Simulation summary

- In3Al5N8 [Cm], neutral In vacancy (site 3 of 3), 48-atom cell: GGA-PBEsol cell spin magnetic moment 3 Bohr magnetons, max. atomic spin moment m_s 0.500 Bohr magnetons
- Ba2P7I [P21/m]: HSE calculated widest gap in the density of states around E_F 2.527 eV, calculated occupied-unoccupied gap 2.527 eV
- BaPtSi3 [I4mm], (100) surface, 8.8 Å film: HSE (remark: doubtful) DOS near E_F (about ±0.2 eV) 0.297 states/eV per atom
- AgBiP2S6 [P-1], Se_S defect (site 2 of 6), 1 out of 24: r²SCAN calculated widest gap in the density of states around E_F 1.408 eV, calculated occupied-unoccupied gap 1.408 eV; vs experimental value: undoped AgBiP2S6 (P-1): band gap 1.7 eV (powder, 295 K, diffuse reflectance)
- GeNiO3 [R-3]: PBEsol+DMFT calculated electronic band gap 4.8 eV
- Mo3Si2V3 [R32], Al_Si defect, 1 out of 8: r²SCAN lattice constant a 6.769 Å, c-axis length 8.287 Å, average distance from the dopant site to its 12 nearest neighbors 2.697 Å, ΔV_atom/V_atom 0.662 %
- B4C4CaSr [I422]: PET-OMat-S (machine-learned potential) v_t (polycrystal) 5.160 km s⁻¹, Debye temperature from elastic constants 755.3 K
- Hf2Nb2VC5 [R3m], Mo substituting for V, 1 in 4: r²SCAN energy of substitution 0.7 eV
- Pt2S10Sn3 [C2/m], Br_S defect (site 1 of 5), 1 out of 30: r2SCAN+D3(BJ) lattice constant a 13.36 Å, lattice parameter b 3.620 Å, c-axis length 13.66 Å, average distance from the dopant site to its 3 nearest neighbors 2.840 Å, ΔV_atom/V_atom 0.801 %
- CoMnSnTi [F-43m]: HSE12 calculated widest gap in the density of states around E_F 1.359 eV, calculated occupied-unoccupied gap 1.359 eV
- HgMgSe3Zn [P3m1], F_i (q = 0) defect, 24-atom simulation cell: mTASK calculated widest gap in the density of states around E_F 1.758 eV, calculated occupied-unoccupied gap 0.000 eV
- AgCNO [P2_1/m], free-standing 2D crystal, 3 layers thick: r2SCAN+D4 electron affinity χ 4.3 eV